We ran PBEsol on Ti2TaAlC2 [P63/mmc] (-2.4% biaxial strain in the (0001) plane) and found that its volume is 12.3 Å³/atom.

In experiments on unstrained Eu1 Si1 Zn1 (P63/mmc), the volume is 23.02 Å³/atom (diffraction). When Eu1 Si1 Zn1 [Immm, No. 71] ((100) biaxial strain, ε = -0.8%) is calculated with PET-OMat-S (machine-learned potential), the volume is 21.8 Å³/atom.

We ran PBEsol on Ag1 Er1 Sn1 [F-43m, No. 216] and found that its volume is 24.8 Å³/atom.

When ordered Ga1.5Al0.5O3 [R3, No. 146] is calculated with PBEsol, the volume is 9.4 Å³/atom.